When Ba3In2O6 (I4/mmm) (+1.5% uniaxial strain along [100]) is calculated with HSE, the calculated bandgap energy is 2.10 eV. Experiment gives unstrained Ba3In2O6 (tetragonal, I4/mmm) a band gap of 2.8 eV (powder).